| formula | symmetry | system | theory | remark | result | expt. |
|---|---|---|---|---|---|---|
| Ni4PdIrZr2Si8 | No. 6 | - | PET-OMat-S (machine-learned potential) | - | bulk modulus B 145 GPa | - |
| SiGe7 | P-42m | under -1.5% of biaxial strain in the (001) plane | DFT-PBEsol | - | computed highest occupied to lowest unoccupied eigenvalue gap 0.000 eV | - |
| tetragonal Ir$_{2}$NiSi$_{6}$ | I4/mmm | (100)-oriented surface, 7.9-Å-thick slab | DFT-r2SCAN | doubtful | DOS within ~0.2 eV of E$_{F}$ 0.293 states/eV per atom | - |
| trigonal WSSe | P-3m1 | As dopant on a Se site, 1/8 substitution | PBE+D3(BJ) | - | energy of substitution 1.46 eV | - |
| CuAu-ordered Ga$_{2}$PAs | - | - | PBE+D3(BJ) | - | computed E$_{gap}$ 0.85 eV | Ga2PAs (alloy, F-43m): band gap 2.0 eV (300 K) |
| trigonal TiV$_{3}$Al$_{2}$C$_{2}$ | P3m1 | (11-20)-oriented surface, 7.3-Å-thick slab | DFT-PBEsol | - | surface energy σ 3.02 J/m² | - |
| monoclinic Y$_{6}$TaNbO$_{14}$ | C2/m | - | MACE-MPA-0 (machine-learned potential) | - | heat of formation -3.51 eV atom⁻¹ | - |
| TiTaSi4 | P-1 | - | DFT-PBE | - | a-axis length 3.553 angstrom; lattice parameter b 7.142 angstrom; length of lattice vector c 7.191 angstrom | - |
| orthorhombic SnC$_{3}$Si$_{8}$ | C222 | - | DFT-PBEsol | - | heat of formation 0.32 eV atom⁻¹ | - |
| cubic IrAl$_{3}$ | Pm-3m | (111)-oriented surface, 11.1-Å-thick slab | MACE-MPA-0 (machine-learned potential) | - | surface energy σ 0.88 J/m² | - |
| orthorhombic Hf$_{3}$Ti$_{2}$N$_{5}$ | Immm | C dopant on a N site (site 3 of 3), x_C = 10% | DFT-PBE | - | DOS within ~0.4 eV of E$_{F}$ 0.359 states/eV per atom | - |
| monoclinic HfTiSi$_{2}$ | P2$_{1}$/m | As dopant on a Si site (next to 4 Hf, 2 Si and 3 Ti), 1/16 substitution | DFT-PBE | - | energy of substitution 0.48 eV | - |
| MnFeB8 | P2/m | (110) surface, 10.0 Å film | MACE-MPA-0 (machine-learned potential) | - | surface energy σ 1.99 J/m² | - |
| trigonal ScCuSi | P31m | - | DFT-PBE | - | DOS within ~0.4 eV of E$_{F}$ 0.245 states/eV per atom | - |
| InGaSe2 | P-3m1 | - | PET-OMat-S+D3(BJ) (machine-learned potential) | - | frequency of the lowest Γ-point optical mode (negative values denote imaginary frequencies) 18.04 cm^-1 | - |
| Janus SnSSe | - | 2D sheet, layer count 1 | revPBE+D3(BJ) | doubtful | electron affinity χ 4.90 eV | - |